Simulation summary

| Crystal | Symmetry | Method | Volume [A^3/atom] | lab value |
|---|---|---|---|---|
| Cs<sub>3</sub>Ag<sub>2</sub>BaBr<sub>9</sub> (cesium silver barium bromide) | P-3m1 | r²SCAN+rVV10 | 35.8 | - |
| Na<sub>3</sub>Li<sub>2</sub>IO<sub>6</sub> | C2/m | r2SCAN | 11.6 | - |
| ThCr2Si2-type KNi<sub>2</sub>Se<sub>2</sub> | - | r2SCAN | 20.2 | volume 20.49 Å³/atom (300 K, diffraction) |
| CsCl-type EuSe | - | r²SCAN+rVV10 | 25.5 | EuSe (Fm-3m): volume 29.66 Å³/atom (diffraction) |
| intermetallic Sc<sub>2</sub>HfZr<sub>5</sub> | I4mm | r2SCAN | 23.5 | - |
| C<sub>6</sub>O<sub>3</sub>N<sub>6</sub> | P2<sub>1</sub> | r²SCAN+rVV10 | 12.5 | - |
| Ba2Cu2As3 | Cmcm | r²SCAN+rVV10 | 24.8 | - |
| C28H46Mn | P-1 | r²SCAN+rVV10 | 7.8 | - |
| La<sub>3</sub>HfAs<sub>4</sub> (lanthanum hafnium arsenide) | Cmmm | r²SCAN+rVV10 | 26.4 | - |
| K<sub>3</sub>BiAs<sub>6</sub>Se<sub>12</sub> | P-3 | r²SCAN+rVV10 | 28.5 | - |
| intermetallic VRh<sub>6</sub>Pt | P4/mmm | r2SCAN | 13.8 | - |
| GaS (gallium sulfide) | Pnnm | r2SCAN | 22.8 | GaS (P63/mmc): volume 21.57 Å³/atom (diffraction) |
| TlSrTaS<sub>4</sub> (thallium strontium tantalum sulfide) | P2<sub>1</sub>/m | r²SCAN+rVV10 | 28.1 | - |
| Cs<sub>3</sub>K<sub>2</sub>NpO<sub>6</sub> (cesium potassium neptunium oxide) | C2/m | r2SCAN | 21.0 | - |
| YCo<sub>2</sub>Si<sub>2</sub> (yttrium cobalt silicide) | I4/mmm | r2SCAN | 14.4 | - |
| YBiO<sub>2</sub>F<sub>2</sub> | P-4m2 | r2SCAN | 14.1 | - |
| Hf<sub>2</sub>TiN<sub>3</sub> (hafnium titanium nitride) | I4/mmm | r2SCAN | 11.0 | - |
| BaCeAuTeSe<sub>2</sub> | Cmcm | r²SCAN+rVV10 | 30.4 | - |
| Ba<sub>4</sub>FeTa<sub>10</sub>O<sub>30</sub> (barium iron tantalum oxide) | Imm2 | r²SCAN+U | 13.5 | - |
| ScIr2B2 | I4/mmm | r2SCAN | 12.3 | - |
| intermetallic InSn | P4/mmm | r2SCAN | 27.1 | - |
| Ca6Bi3As | P21/c | r²SCAN+rVV10 | 34.5 | - |
| intermetallic Y<sub>3</sub>Mg<sub>2</sub>In | P-3m1 | r2SCAN | 27.0 | - |
| C17H6F4I2N2O | P-1 | r²SCAN+rVV10 | 12.6 | - |